We ran r2SCAN on a dilute Zn solute in TaB in Cmcm (remark: it replaces B; with a chemical potential of -1.6 eV for the replaced atom) and found that its heat of solution from its element is 1.43 eV.
When a barium-on-strontium antisite defect in BaSr3O4 in Cmmm (Wyckoff position 4f (0.25, 0.25, 0.5), growth conditions most favorable for the defect) is calculated with r²SCAN with HSE06 band edges, the formation energy with Fermi level in mid gap is 0.17 eV.
We ran r2SCAN on a neutral vacant nickel site in PrNiIn4 in Cmcm (Ni-rich limit) and found that its defect formation energy is 0.63 eV.
We ran r²SCAN+rVV10 with HSE06 band edges on a promethium substitutional on bismuth in BiInTe2 in R3m (in the growth environment that most promotes this defect) (remark: The perfect crystal gains by a distortion that a defect or a carrier set off in another calculation, so it is probably unstable at 0 K, and these numbers are for the undistorted form) and found that its formation energy with Fermi level in mid gap is 0.05 eV.
We ran r²SCAN+rVV10 on the Ba3Cu2As4(100) surface in C2/m (top layer half a layer of Ba, then As) and found that its work function is 2.42 eV.
When the Y3IrO6(21-34) surface in R-3 (top layer YO2, then YIrO2) is calculated with r2SCAN, the surface energy is 1.42 J/m².
We ran r²SCAN+rVV10 with HSE06 band edges on Ga on Ge's site in cristobalite-like GeSe2 in I-42d (in the growth that favours it most) and found that its formation energy with Fermi level at valence band top (charge +1) is 0.84 eV, its formation energy with Fermi level at valence band top (charge 0) is 0.85 eV and its formation energy with Fermi level at valence band top (charge -1) is 1.26 eV.
We ran r2SCAN on the (001) surface of Sc6CN2 in C2/m (ending in N over Sc, Sc and N and, on the other side, ending in Sc over Sc and C) and found that its mean surface energy is 1.93 J/m² and its mean tensile surface stress averaged over directions is 0.5 N/m.
When tetragonal BaNi2As2 in I4/mmm is calculated with r2SCAN, the calculated band gap is 0.00 eV. Experimentally, it has a band gap of 0 eV (metallic, no gap).
When a vacant nitrogen site in La(CN2)Cl in P21/m (on the 2e position, fractional coordinates 0.57, 0.25, 0.84) is calculated with r²SCAN with HSE06 band edges, the unpaired electrons (charge +1) is 0.00, the unpaired electrons (charge 0) is 1, the unpaired electrons (charge -1) is 0.00 and the unpaired electrons (charge -3) is 0.00.
When Eu on Hf's site in cotunnite HfO2 in Pnma is calculated with r²SCAN with HSE06 band edges, the zero phonon line (hole capture at charge -2) is 3.89 eV, the relaxation energy (hole capture at charge -2) is 0.58 eV, the mean phonon energy (hole capture at charge -2) is 69 meV, the lower bound on the Huang Rhys factor (hole capture at charge -2) is 8.5, the classical barrier to nonradiative capture (hole capture at charge -2) is 4.73 eV and the emission peak if radiative (hole capture at charge -2) is 3.31 eV.
We ran HSE06 on potassium vacancy migration in potassium iodide (KI) (rock-salt, q = -1) and found that its migration barrier (one hop, over the shortest distance, 5.02 Å) is 0.56 eV.
We ran r²SCAN+rVV10 on the BaCaMnTe3(001) surface in Cmcm (top layer half a layer of Ca, then Te) and found that its surface energy is 0.59 J/m².
We ran r2SCAN on a single Al ↔ Ir site swap in ThIrAl in P-62m (charge: 0) and found that its energy to exchange two nearby atoms is 2.41 eV.
When an oxygen substitutional on phosphorus in BaGe2P2 in P42mc (in the growth environment that most promotes this defect) is calculated with r²SCAN with HSE06 band edges, the formation energy with Fermi level at valence band top (charge +1) is 1.43 eV, the formation energy with Fermi level at valence band top (charge 0) is 2.62 eV and the formation energy with Fermi level at valence band top (charge -1) is 3.22 eV.
We ran r2SCAN on migration of the arsenic interstitial in lanthanum oxide (La2O3) in P-3m1 (hexagonal, q = +3) (remark: The lowest form's or the saddle's largest moves, in the smaller cell and then in HSE06, add up to over 0.8 Å, so HSE06's value is less sure; At the saddle that sets its barrier, HSE06 distorts the whole of the smaller supercell about twice as far as r2SCAN does) and found that its migration barrier (within the (0 0 1) plane) is 2.27 eV and its upper bound on the migration barrier (in all three dimensions) is 2.99 eV.
We ran r²SCAN with HSE06 band edges on a lead substitutional on bismuth in bismuth oxide (Bi2O3) in P21/c (4e position (0.21, 0.59, 0.07), grown under conditions most conducive to this defect) (remark: further charges may be stable) and found that its formation energy with Fermi level in mid gap is 0.11 eV.
We ran r²SCAN+U+rVV10 on LiTi3Cl8 in Cm and found that its layer net moment is 1 μB per formula unit, its layer thickness between outermost nuclei is 2.93 Å, its layer strain when freed is 0.0 %, its layer spacing in the crystal is 5.86 Å and its shortest contact between layers is 3.63 Å.
When the LiInNb3Cl9(01-1) surface in P-1 (top layer Cl, then Cl, Cl and Li, from the bulk band edges) is calculated with HSE06, the ionization potential is 5.22 eV.
When the (001) surface of Cr(SO4)F in C2/c (ending in half a plane of Cr over O) is calculated with r²SCAN+U, the outer atoms move out from slab middle (Cr) is -1.67 Å.
When Ba2Ni3 in P-3m1 is calculated with r²SCAN+rVV10, the volume is 27.2 Å³ per atom.
When the gallium–yttrium complex (Ga_{Hf}–Y_{Zr}) in HZO (HfZrO4) in Pc (modeled as an ordered alloy) is calculated with HSE06, the net spin moment (charge 0) is 0 μB and the net spin moment (charge -2) is 0 μB.
We ran HSE06 on a sulfur substitutional on nitrogen in calcium magnesium nitride (CaMg2N2) in P-3m1 (remark: further charges may be stable) and found that its transition level above valence band (+1/0) is 3.24 eV and its transition level below conduction band (+1/0) is 0.01 eV.
When an isolated Ru solute atom in cubic titanium trialuminide is calculated with r2SCAN (remark: it replaces Al; with a chemical potential of -0.22 eV for the replaced atom), the heat of solution from its element is -1.92 eV.